First-principles data

TiMoSiGe in P3m1, 1/1 SL by PET-OMAD-S (machine-learned potential) -> isotropic shear modulus μ (Hill approximation) 66.97 GPa, modulus of elasticity (Hill average) 174.2 GPa, highest zone-center phonon frequency of the computed cell 432.3 cm⁻¹, νH 0.301, longitudinal sound speed in the polycrystalline material 5.929 km s⁻¹, speed of sound (shear waves, polycrystal) 3.164 km s⁻¹
Ta2Nb2CN2 in I-4m2, 1/1 SL by PET-OMat-S (machine-learned potential) -> isotropic shear modulus μ (Hill approximation) 175.9 GPa, modulus of elasticity (Hill average) 438.4 GPa, single-crystal elastic constant C11 614.0 GPa, single-crystal elastic constant C12 95.80 GPa, single-crystal elastic constant C13 147.6 GPa, single-crystal elastic constant C33 582.7 GPa
PdAuSn4Bi4 in C2, 1/1 SL by MACE-MPA-0 (machine-learned potential) -> isotropic shear modulus μ (Hill approximation) 9.59 GPa, modulus of elasticity (Hill average) 25.59 GPa, highest zone-center phonon frequency of the computed cell 124.2 cm⁻¹, νH 0.334, longitudinal sound speed in the polycrystalline material 2.006 km s⁻¹, speed of sound (shear waves, polycrystal) 1.002 km s⁻¹
Al2Ga2P2AsSb in Cm, 2/2 SL by PET-OMAD-S (machine-learned potential) -> isotropic shear modulus μ (Hill approximation) 35.74 GPa, modulus of elasticity (Hill average) 91.12 GPa, highest zone-center phonon frequency of the computed cell 415.6 cm⁻¹
zinc-blende GaSb by r2SCAN -> isotropic shear modulus μ (Hill approximation) 31.87 GPa, modulus of elasticity (Hill average) 79.40 GPa, single-crystal elastic constant C11 83.36 GPa, single-crystal elastic constant C12 36.39 GPa, single-crystal elastic constant C44 39.09 GPa, νH 0.246 [lab value: shear modulus 34.2 GPa (isotropic average of measured elastic constants), Young's modulus 88 GPa (zincblende, isotropic polycrystal average), C11 88.87 GPa (single crystal, 293 K, ultrasonic), C12 40.4 GPa (ZnS type, single crystal, adiabatic), C44 43.22 GPa (cubic), Poisson's ratio 0.3 (sphalerite)]
Sr6SnGeO2 in Pmma, 2/2 SL by PBEsol (remark: doubtful) -> isotropic shear modulus μ (Hill approximation) 36.03 GPa, modulus of elasticity (Hill average) 87.09 GPa, νH 0.208, longitudinal sound speed in the polycrystalline material 4.494 km s⁻¹, speed of sound (shear waves, polycrystal) 2.727 km s⁻¹, θD from the mean sound velocity 304.1 K
Al2AsP in R3m, 2/2 SL by SevenNet-0 (machine-learned potential) -> isotropic shear modulus μ (Hill approximation) 35.40 GPa, modulus of elasticity (Hill average) 92.35 GPa, νH 0.304, Vickers hardness predicted by an empirical model 5.345 GPa, longitudinal sound speed in the polycrystalline material 6.474 km s⁻¹, speed of sound (shear waves, polycrystal) 3.433 km s⁻¹
AgAuNi2Pd2Sn2 in P3m1, 1/1 SL by PET-OMat-S (machine-learned potential) -> isotropic shear modulus μ (Hill approximation) 15.55 GPa, modulus of elasticity (Hill average) 43.96 GPa, single-crystal elastic constant C11 96.66 GPa, single-crystal elastic constant C12 79.24 GPa, single-crystal elastic constant C13 64.79 GPa, single-crystal elastic constant C33 158.3 GPa
SnPbCSi in Pmm2, 1 + 1 superlattice by PET-OMAD-S (machine-learned potential) -> isotropic shear modulus μ (Hill approximation) 29.36 GPa, modulus of elasticity (Hill average) 77.31 GPa, highest zone-center phonon frequency of the computed cell 479.4 cm⁻¹, νH 0.317, longitudinal sound speed in the polycrystalline material 4.003 km s⁻¹, speed of sound (shear waves, polycrystal) 2.074 km s⁻¹
Ga2AsP in P-4m2, 3/3 SL by GFN1-xTB (tight binding) -> isotropic shear modulus μ (Hill approximation) 32.23 GPa, modulus of elasticity (Hill average) 82.57 GPa, νH 0.281, Vickers hardness predicted by an empirical model 4.867 GPa, longitudinal sound speed in the polycrystalline material 4.910 km s⁻¹, speed of sound (shear waves, polycrystal) 2.711 km s⁻¹
2H-WSe2 in P63/mmc by PBE+D3(BJ) -> isotropic shear modulus μ (Hill approximation) 44.97 GPa, modulus of elasticity (Hill average) 107.1 GPa, single-crystal elastic constant C11 201.3 GPa, single-crystal elastic constant C12 37.20 GPa, single-crystal elastic constant C13 13.12 GPa, single-crystal elastic constant C33 67.45 GPa [lab value: WSe2 (2H, P63/mmc): C33 52.1 GPa (few layers, 300 K, Raman spectroscopy with linear chain analysis); WSe2 (P63/mmc): Young's modulus 258.6 GPa (monolayer)]
HfZrN in P-421m, 2/2 SL by SevenNet-l3i5 (machine-learned potential) -> isotropic shear modulus μ (Hill approximation) 56.49 GPa, modulus of elasticity (Hill average) 152.7 GPa, νH 0.351